Simulation summary

According to r2SCAN+rVV10, the hexagonal Ti2PtNiAl2 (11-20) surface [No. 187] (8.7 Å thick layer) has a near-Fermi-level density of states (DOS, window half-width ≈ 0.2 eV) of 0.926 states/eV per atom.

According to LDA, Ca2LaYGa4Si3Ge [Cm] (remark: doubtful: it includes the strain energy of another functional's geometry) has a ΔE_mix vs. C2/m Ca2LaYGa4Si4 and C2/m Ca2LaYGa4Ge4 of 1.465 meV atom⁻¹.

At the r2SCAN level, the point defect Sb_{Si} (site 3 of 9) in trigonal ordered Sn0.25Si0.75 [No. 156] (1 in every 27 substituted) shows a ΔE_sub of 0.74 eV.

At the HSE06 level, the neutral point defect Ti_{W} (next to 4 Ta, 3 Ti and 1 W) in trigonal TiTaW2 [No. 164] (36-atom host supercell) shows a near-Fermi-level density of states (DOS, window half-width ≈ 0.4 eV) of 0.805 states/eV per atom.

According to HSE06, the point defect Se_{Sc} in rock-salt ScN [No. 225] (1 in every 27 substituted) has a ΔE_sub of 8.67 eV.

According to r2SCAN, Li4Ta7Nb5O32 [P1] has an average distance between Ta and its 5 nearest neighbours of 1.962 Å.

According to rVV10, a two-dimensional crystal of monoclinic MnSnSe4 [No. 12] (1L) has a total magnetic moment per atom of 0.46 Bohr magnetons per atom.

At the PBEsol level, As substituting for Sn (next to 2 Si and 2 Sn) in SiSn [P1] (1 in 16) shows a near-Fermi-level density of states (DOS, window half-width ≈ 0.4 eV) of 0.208 states/eV per atom.

At the r2SCAN level, rhombohedral ThOHCl [No. 166] shows a theoretical smallest valence-to-conduction band gap at the same k-point of 4.463 eV.

At the r2SCAN+D4 level, monoclinic RbAuCl4 [No. 15] shows a theoretical widest gap in the density of states around EF of 2.308 eV and a theoretical occupied-unoccupied gap of 2.308 eV. In the lab, RbAuCl4 (C2/c) shows an optical gap of 2.37 eV (layered ABX4 type, monoclinic, powder absorption spectroscopy).

According to r2SCAN+D3(BJ), the neutral point defect Vac_{O} (site 3 of 4) in monoclinic MgCu2P2O8 [No. 5] (52-atom supercell, referenced to the pure elements) (remark: doubtful: it includes the strain energy of another functional's geometry) has an energy of formation of 3.88 eV.

According to r2SCAN, Pb substituting for In (site 2 of 2) in In2GaP3 [P21] (1 in 8) has a unit cell dimension a of 4.070 Å, a lattice parameter b of 6.671 Å, a c of 10.89 Å, an average of the 4 shortest interatomic distances from the doping site of 2.685 Å and a relative change in volume per atom of 1.696 %.

At the r2SCAN level, the point defect Ge_{Cd} in tetragonal CdIn2O4 [No. 141] (1 in every 4 substituted) shows a unit cell dimension a of 6.507 Å, a c of 9.199 Å, an average of the 4 shortest interatomic distances from the doping site of 2.157 Å and a relative change in volume per atom of 0.022 %.

At the PBEsol level, trigonal Ba3FeRuZnO9 [No. 156] (remark: not the ground state) shows a theoretical bandgap of 0.00 eV.

At the PBEsol level, the point defect Sb_{Bi} in cubic Bi2Pd [No. 225] (1 in every 16 substituted) shows a ΔE_sub of -0.02 eV.

At the r2SCAN level, the tetragonal SrRuNiSi2 (100) surface [No. 119] (8.0 Å thick layer) shows a surface energy per unit area of 1.46 J/m^2.

At the r2SCAN level, the neutral point defect Vac_{Mo} in rhombohedral Mo3Se3I [No. 148] (28-atom supercell, referenced to the pure elements) shows an energy of formation of 2.14 eV.

At the PBEsol level, the point defect Pt_{Ni} in hexagonal NiFe [No. 194] (1 in every 18 substituted) (remark: doubtful) shows a net spin magnetic moment per cell of 56.69 μB.

At the revTPSS level, Ta2PtAl3 [P63/mmc] shows an enthalpy of formation of -0.62 eV/atom.

According to PBEsol, tetragonal Fe4Pt3Ni7 [No. 123] has an enthalpy of formation of -0.03 eV/atom.

According to r2SCAN, trigonal BaRhBiO6 [No. 149] has a largest single-site spin moment (m_max) of 0.981 μB.

According to HSE12s, the (001) surface of AuCu3Al2 [I41/amd] (11.5 Å film) has a theoretical bandgap of 0.00 eV.

At the BEEF-vdW level, TiWRu3Co3 [P4mm] shows a near-Fermi-level density of states (DOS, window half-width ≈ 0.4 eV) of 1.192 states/eV per atom.

At the PET-OMat-S (machine-learned potential) level, monoclinic Co2PdSe4 [No. 12] shows an enthalpy of formation of -0.29 eV/atom.

According to revPBE0, monoclinic CsKAcBiTe4 [No. 10] has a theoretical bandgap of 2.63 eV.

According to HSE06, the point defect Mg_{Pb} in galena (PbS) (doped with 3.7% magnesium) has a unit cell dimension a of 5.945 Å, an average of the 6 shortest interatomic distances from the doping site of 2.740 Å and a relative change in volume per atom of -1.195 %.

At the PBEsol level, monoclinic Ba3IrO6 [No. 12] shows a theoretical bandgap of 0.00 eV.

According to HSE06+D3(BJ), a neutral Zr vacancy (site 1 of 2) in HfZr2PtTe8 [P3m1] (36-atom cell, from the pure elements) (remark: doubtful: it includes the strain energy of another functional's geometry) has an energy of formation of 5.70 eV.

According to HSE06, Hg substituting for Al (site 6 of 6) in Ga2Al6N7P [P3m1] (1 in 18) (remark: doubtful: it includes the strain energy of another functional's geometry) has a ΔE_sub of 4.30 eV.

According to r2SCAN+rVV10, the point defect Sb_{S} (site 1 of 3) in hexagonal La3NiInS7 [No. 173] (1 in every 14 substituted) (remark: not the ground state) has a net spin magnetic moment per cell of 5 μB and a largest single-site spin moment (m_max) of 1.425 μB.

At the r2SCAN level, monoclinic ordered Sr1.5Ca0.5PtCuAl4 [No. 8] shows a D_calc of 5.019 g/cm3, an average nearest-neighbor distance ⟨dNN⟩ of 2.656 Å, a unit cell dimension a of 8.365 Å, a lattice parameter b of 14.52 Å, a c of 6.022 Å and a cell angle beta (conventional cell) of 110.4 deg.

At the HSE12s level, the (010) surface of VMo3 [Immm] (8.7 Å film) shows a theoretical bandgap of 0.00 eV.